DFT results

We ran HSE06+D3 on tetragonal ZrP₂S₆ [P4₂/m, #84] and found that its ΔEf is -0.77 eV atom⁻¹.

We ran r2SCAN, for the best-conducting or the mean polarisation on trigonal ZrInS₂ [P3̄m1, #164] and found that its energy of the first plasmon for the polarisation of highest conductivity or averaged over polarisations is 1.94 eV.

When Na2Ti2As2N [I4/mmm] is calculated with r2SCAN+rVV10 (remark: the magnetic order is undecided), the magnetization M is 0.11 μ_B/atom.

When tetragonal TlRb₂SbI₆ [I4/m, #87] is calculated with r2SCAN+rVV10, the electron DOS mass is 0.50 m_e, the electron effective mass in the lightest direction is 0.07 m_e, the maximum directional electron effective mass is 1.48 m_e, the splitting between the lowest and next conduction bands at the conduction band minimum is 0.39 eV, the hole density-of-states effective mass is 0.17 m_e and the mh* along the lightest direction is 0.13 m_e.

When orthorhombic Nb₂NaO₄Br₃ [Cmm2, #35] is calculated with rev-vdW-DF2, the ΔEf is -2.06 eV atom⁻¹.

We ran r2SCAN on hexagonal Ni₂YbSrP₂ [P6₃/mmc, #194] and found that its magnetization M is 0.00 μ_B/atom.

When orthorhombic WOCl₃ [Imm2, #44] (nonmagnetic calculation) is calculated with r2SCAN, the volume per atom is 24.1 Å^3/atom.

When WC-type RuB is calculated with r2SCAN, the resistivity ρ at 300 K is 6.6 uOhm cm.

When tetragonal ZnSrAsF [P4/nmm, #129] is calculated with r2SCAN, the density is 5.35 g/cm^3, the decomposition energy ΔEd (compound minus competing phases) is -18 meV per atom and the energy of cohesion is 3.87 eV atom⁻¹.

When BaNdO(BO3) [P-62m] is calculated with r2SCAN, the density is 5.53 g/cm^3 and the decomposition energy ΔEd (compound minus competing phases) is 0 meV per atom.

When monoclinic CuBSeS [Cc, #9] (temperature: 300, bands: hse06, carriers: holes, doping: 19) is calculated with AMSET (r2SCAN's bands fitted to HSE06's, with spin-orbit coupling), the Fröhlich scattering fraction for holes in the impurity-free crystal at room temperature is 84 %, the intrinsic hole–polar-phonon scattering rate at room temperature is 6.3 per ps and the thermoelectric power from AMSET for 10¹⁹ holes/cm³ at room temperature is 217 μV K⁻¹.

When monoclinic PbTl₂SiS₄ [Cm, #8] is calculated with r2SCAN, static, by perturbation theory, the powder-averaged static SHG coefficient is 23.19 pm/V and the largest static nonlinear optical coefficient d for parallel polarisations is 34.82 pm/V.

We ran r2SCAN+rVV10 on monoclinic GaCsSe₃ [P2₁/c, #14] (remark: without LO-TO splitting) and found that its maximum zone-center phonon frequency (no LO-TO splitting) is 276 1/cm.

When tetragonal PbSrS₂ [I4₁/amd, #141] is calculated with r2SCAN, the largest principal effective mass of holes is 4.27 m_e, the energy separation between the highest and second-highest valence bands at the VBM k-point is 0.13 eV, the minimum energy separation to the next conduction band for states near the CBM is 0.00 eV, the smallest energy separation to the next band among states near the valence band maximum is 0.00 eV, the splitting between the spin-up and spin-down conduction band minima is 0.00 eV and the energy separation between the VBM and the opposite-spin valence band edge is 0.00 eV.

When KNa(N3)2 [I422] is calculated with r2SCAN, the magnetization M is 0.00 μ_B/atom.

When orthorhombic IrScSi [Pnma, #62] is calculated with r2SCAN, the density is 9.23 g/cm^3, the decomposition energy ΔEd (compound minus competing phases) is -116 meV per atom, the energy of cohesion is 6.51 eV atom⁻¹ and the DOS(EF) is 0.26 per eV per atom.

When tetragonal ZnLiSiPN₄ [I4̄, #82] is calculated with r2SCAN+rVV10, the volume per atom is 9.7 Å^3/atom.

We ran r2SCAN+rVV10 on orthorhombic ordered K₀.₅Na₀.₅CdP [Pmma, #51] and found that its density is 3.88 g/cm^3, its decomposition energy ΔEd (compound minus competing phases) is 58 meV per atom and its energy of cohesion is 2.37 eV atom⁻¹.

We ran r2SCAN+rVV10 on tetragonal Rh₄Ru₂Sc₂C [I4/mmm, #139] and found that its volume per atom is 13.8 Å^3/atom.

When KMgCl3 [Pm-3m] is calculated with time-dependent r2SCAN, the energy of the dominant peak in the electron energy-loss spectrum from time-dependent DFT is 22.6 eV.

We ran HSE06 on trigonal CoLi₃F₅ [P3, #143] and found that its theoretical E_gap is 4.89 eV.

Experiment gives Ag2Ba (Imma) a volume of 28.16 Å³/atom (diffraction). We ran r2SCAN on hexagonal Ag₂Ba [P6/mmm, #191] and found that its volume per atom is 29.8 Å^3/atom.

We ran HSE06 on AuAlGeSe4 [Pc] and found that its theoretical Eg^dir is 2.18 eV and its theoretical Eg (with SOC) is 2.12 eV.

We ran r2SCAN on tetragonal PaAlO₄ [I4₁/amd, #141] and found that its ΔEf is -3.61 eV atom⁻¹.